{"compound": "trigonal PbSi₅C₆", "space_group": "P3m1, No. 156", "method": "GFN1-xTB (tight binding)", "volume [Å³/atom]": 12.2}
{"compound": "AgAl", "space_group": "P-3m1", "method": "EAM (force field)", "remark": "doubtful: it relaxed to a cell whose proportions differ from the given one's by over 8%", "volume [Å³/atom]": 17.0, "expt.": "AgAl (R-3m): volume = 17.18 Å³/atom (diffraction)"}
{"compound": "SiGe", "space_group": "P-3m1", "system": "+2.4% biaxial strain in the (11-20) plane", "method": "PET-OMat-S (machine-learned potential)", "volume [Å³/atom]": 22.8}
{"compound": "cubic Ba₂OsAlSe₆", "space_group": "Fm3̄m, No. 225", "method": "GGA-PBEsol", "volume [Å³/atom]": 24.5}
{"compound": "trigonal InGaAlP₃", "space_group": "P3m1, No. 156", "method": "GGA-PBE", "volume [Å³/atom]": 22.6}
{"compound": "monoclinic NbNi₃P₂", "space_group": "Pm, No. 6", "method": "GGA-PBE", "volume [Å³/atom]": 12.3}
{"compound": "tetragonal NbW₂", "space_group": "I4/mmm, No. 139", "system": "+0.8% biaxial strain in the (001) plane", "method": "PET-MAD-S 1.6 (machine-learned potential)", "volume [Å³/atom]": 16.8}
{"compound": "trigonal Ge₂SbGaTe₅", "space_group": "P3m1, No. 156", "system": "-0.8% biaxial strain in the (0001) plane", "method": "rev-vdW-DF2", "volume [Å³/atom]": 28.2}
{"compound": "hcp Cu", "method": "GFN1-xTB (tight binding)", "volume [Å³/atom]": 14.0, "expt.": "Cu (Fm-3m): volume = 11.81 Å³/atom (diffraction)"}
{"compound": "orthorhombic In₅P₂As₃", "space_group": "Imm2, No. 44", "system": "-1% biaxial strain in the (010) plane", "method": "GGA-PBE", "volume [Å³/atom]": 27.9}
{"compound": "trigonal ZrSi₃C₂Ge₂", "space_group": "P3m1, No. 156", "method": "LDA", "volume [Å³/atom]": 14.8}
{"compound": "trigonal Ga₈P₂As₃Sb₃", "space_group": "P3m1, No. 156", "method": "LDA", "volume [Å³/atom]": 23.9}
{"compound": "Pt2GeSi", "space_group": "P4/mmm", "method": "GGA-PBE", "volume [Å³/atom]": 15.4}
{"compound": "Ge2SiC", "space_group": "P3m1", "system": "at 8 GPa", "method": "r²SCAN", "volume [Å³/atom]": 16.5}
{"compound": "CsNaF2", "space_group": "R-3m", "method": "revPBE", "volume [Å³/atom]": 21.0}
{"compound": "rhombohedral Al₅P₂As₃", "space_group": "R3m, No. 160", "method": "GGA-PBE", "volume [Å³/atom]": 22.4}
{"compound": "InAl3As2N2", "space_group": "C2", "method": "PET-OMAD-S+D3(BJ) (machine-learned potential)", "volume [Å³/atom]": 16.2}
{"compound": "pyrophanite (MnTiO3)", "space_group": "R-3", "system": "+1% uniaxial strain along [0001]", "method": "rigid-ion Morse (force field)", "volume [Å³/atom]": 11.3, "expt.": "unstrained MnTiO3 (R-3): volume = 10.89 Å³/atom (diffraction)"}
{"compound": "hexagonal RbScSiO₄", "space_group": "P6₃, No. 173", "method": "GGA-PBE", "volume [Å³/atom]": 18.1}
{"compound": "Cd4Zn2SSe5", "space_group": "P3m1", "system": "-0.5% biaxial strain in the (0001) plane", "method": "MACE-MPA-0 (machine-learned potential)", "volume [Å³/atom]": 27.1}
{"compound": "orthorhombic FePtPdNi", "space_group": "Cmmm, No. 65", "system": "+1.5% biaxial strain in the (001) plane", "method": "GGA-PBE", "volume [Å³/atom]": 13.9}
{"compound": "NaCl-type HfC", "system": "+1% biaxial strain in the (001) plane", "method": "PW91", "volume [Å³/atom]": 12.8}
{"compound": "CoZnIrO4", "space_group": "P4122", "method": "PBE+U", "volume [Å³/atom]": 11.5}
{"compound": "tetragonal Ba₂PbSn₃O₉", "space_group": "P4/mmm, No. 123", "system": "at 2.5 GPa", "method": "GGA-PBE", "volume [Å³/atom]": 14.2}
{"compound": "RbVCrO6", "space_group": "Imma", "system": "at 6 GPa", "method": "LDA", "volume [Å³/atom]": 12.0}
{"compound": "tetragonal KLaSn₂O₆", "space_group": "P4/mmm, No. 123", "system": "+0.8% biaxial strain in the (100) plane", "method": "GGA-PBEsol", "volume [Å³/atom]": 13.5}
{"compound": "monoclinic Mg₅Zn₂O₇", "space_group": "C2/m, No. 12", "method": "MACE-MPA-0+D3(BJ) (machine-learned potential)", "volume [Å³/atom]": 9.5}
{"compound": "beta-quartz GeO₂", "space_group": "P6₂22, No. 180", "method": "LDA", "volume [Å³/atom]": 16.3, "expt.": "GeO2 (P42/mnm): volume = 9.23 Å³/atom (diffraction)"}
{"compound": "rhombohedral Y₃Sc₃InN₇", "space_group": "R3m, No. 160", "method": "GGA-PBE", "volume [Å³/atom]": 13.1}
{"compound": "monoclinic CrF₂", "space_group": "P2₁/c, No. 14", "method": "LDA", "volume [Å³/atom]": 12.0, "expt.": "volume = 12.96 Å³/atom (diffraction)"}
{"compound": "orthorhombic SnGe", "space_group": "Imm2, No. 44", "method": "PET-MAD-S 1.6 (machine-learned potential)", "volume [Å³/atom]": 29.1}
{"compound": "trigonal HgTe", "space_group": "P3₂21, No. 154", "system": "+0.5% biaxial strain in the (0001) plane", "method": "LDA", "remark": "doubtful: it relaxed to a cell whose proportions differ from the given one's by over 8%", "volume [Å³/atom]": 26.7, "expt.": "unstrained HgTe (F-43m): volume = 33.85 Å³/atom (diffraction)"}